DFT results

At the PET-OMat-S (machine-learned potential) level, Hg3S2Te (space group P3m1) (remark: without LO-TO splitting) shows a highest optical phonon frequency at Γ of 253 cm^-1. According to PET-OMat-S (machine-learned potential), NbTa intermetallic (space group Pm-3m) (remark: without LO-TO splitting) has a highest optical phonon frequency at Γ of 191 cm^-1. According to SevenNet-0 (machine-learned potential), the lead zirconium titanium oxide Pb2ZrTiO6 (space group Pmm2) (remark: without LO-TO splitting) has a highest optical phonon frequency at Γ of 744 cm^-1. According to DFT (PBEsol), the scandium indium nitride ScInN2 (space group R-3m) (-0.8% biaxial strain in the (0001) plane) (remark: without LO-TO splitting) has a highest optical phonon frequency at Γ of 591 cm^-1. According to rVV10, PdPtTe4O10 (space group P-1) (remark: without LO-TO splitting) has a highest optical phonon frequency at Γ of 708 cm^-1. At the DFT (PBEsol) level, zinc-blende GaN (space group F-43m) (remark: without LO-TO splitting) shows a highest optical phonon frequency at Γ of 534 cm^-1. Experimentally, it has a highest zone-centre phonon of 552 cm⁻¹. According to GFN1-xTB (tight binding), a sheet of PbSe (remark: without LO-TO splitting) has a highest optical phonon frequency at Γ of 200 cm^-1. According to PET-OMAD-S (machine-learned potential), the tungsten phosphide WP (space group P-6m2) (remark: without LO-TO splitting) has a highest optical phonon frequency at Γ of 405 cm^-1. At the BLYP level, Hg2TeS (space group P-4m2) (on the lattice of Cd2TeS) (remark: without LO-TO splitting) shows a highest optical phonon frequency at Γ of 191 cm^-1. According to GFN1-xTB (tight binding), CSi3 (space group P3m1) (remark: without LO-TO splitting) has a highest optical phonon frequency at Γ of 630 cm^-1. According to DFT (LDA), CsPbIBr2 (space group P4/mmm) (remark: without LO-TO splitting) has a highest optical phonon frequency at Γ of 105 cm^-1. At the PET-OMat-S (machine-learned potential) level, cubic spinel Mn3O4 (space group Fd-3m) (remark: without LO-TO splitting) shows a highest optical phonon frequency at Γ of 519 cm^-1. When Mn3O4 (tetragonal spinel, I41/amd) is measured, the highest zone-centre phonon is 660 cm⁻¹ (single crystal, 300 K, Raman scattering). At the DFT (PBE) level, NbRu (space group P4/mmm) (-0.5% uniaxial strain along [110]) (remark: without LO-TO splitting) shows a highest optical phonon frequency at Γ of 149 cm^-1. At the PET-OMat-S (machine-learned potential) level, PtNiGeSi (space group Pm) (remark: without LO-TO splitting) shows a highest optical phonon frequency at Γ of 375 cm^-1. According to SevenNet-0 (machine-learned potential), Li6In5Al intermetallic (space group P3m1) (remark: without LO-TO splitting) has a highest optical phonon frequency at Γ of 274 cm^-1. At the DFT (PBE) level, rock-salt TaC (space group Fm-3m) (-3% biaxial strain in the (001) plane, other dimensions held) (remark: without LO-TO splitting) shows a highest optical phonon frequency at Γ of 641 cm^-1. At the DFT (PBEsol) level, a freestanding sheet of tin oxide SnO (+4% biaxial strain in its plane) (remark: without LO-TO splitting) shows a highest optical phonon frequency at Γ of 484 cm^-1. At the PET-OMat-S (machine-learned potential) level, the iron cobalt boride Fe3CoB2 (space group Fmm2) (remark: without LO-TO splitting) shows a highest optical phonon frequency at Γ of 541 cm^-1. At the DFT (PBE) level, the lithium magnesium gallium oxide LiMg6GaO8 (space group P4/mmm) (+2% uniaxial strain along [110], other dimensions held) (remark: without LO-TO splitting) shows a highest optical phonon frequency at Γ of 635 cm^-1. At the DFT (PBEsol) level, AlNO4 (space group P3221) (remark: without LO-TO splitting) shows a highest optical phonon frequency at Γ of 1047 cm^-1. According to DFT (PBE), the calcium gallium aluminum arsenide CaGaAl2As (space group P3m1) (remark: without LO-TO splitting) has a highest optical phonon frequency at Γ of 296 cm^-1. At the MACE-MPA-0 (machine-learned potential) level, the titanium vanadium oxide TiVO4 (space group I-4m2) (remark: without LO-TO splitting) shows a highest optical phonon frequency at Γ of 463 cm^-1. At the AM05 level, the indium gallium aluminum antimonide In2GaAlSb4 (space group P-42m) (remark: without LO-TO splitting) shows a highest optical phonon frequency at Γ of 301 cm^-1. According to DFT (PBEsol), Ba2CuO2Cl (space group R-3m) (remark: without LO-TO splitting) has a highest optical phonon frequency at Γ of 645 cm^-1. At the PET-OMat-S+D3(BJ) (machine-learned potential) level, hexagonal ZnIn2S4 (space group P63mc) (-3% uniaxial strain along [1-100]) (remark: without LO-TO splitting) shows a highest optical phonon frequency at Γ of 370 cm^-1. At the DFT (PBEsol) level, quartz-type GeO2 (remark: without LO-TO splitting) shows a highest optical phonon frequency at Γ of 902 cm^-1. In experiments on it, the highest zone-centre phonon is 960 cm⁻¹ (Raman). At the DFT (PBEsol) level, Hg4SSe3 (space group Pm) (remark: without LO-TO splitting) shows a highest optical phonon frequency at Γ of 246 cm^-1. At the PET-OMat-S (machine-learned potential) level, TaNb2P3 (space group P2/m) (remark: without LO-TO splitting) shows a highest optical phonon frequency at Γ of 419 cm^-1. At the DFT (PBEsol) level, W2MoSi6 (space group C222) (-1% biaxial strain in the (001) plane) (remark: without LO-TO splitting) shows a highest optical phonon frequency at Γ of 427 cm^-1. At the DFT (LDA) level, a sheet of C (+2.4% biaxial strain in its plane) (remark: without LO-TO splitting) shows a highest optical phonon frequency at Γ of 1486 cm^-1. At the DFT (PBEsol) level, Al4P3As (space group P-4m2) (remark: without LO-TO splitting) shows a highest optical phonon frequency at Γ of 457 cm^-1. According to SevenNet-l3i5 (machine-learned potential), the rubidium oxide RbO (space group Immm) (remark: without LO-TO splitting) has a highest optical phonon frequency at Γ of 740 cm^-1. Experimentally, RbO (Immm) has a highest zone-centre phonon of 782 cm⁻¹ (powder, Raman).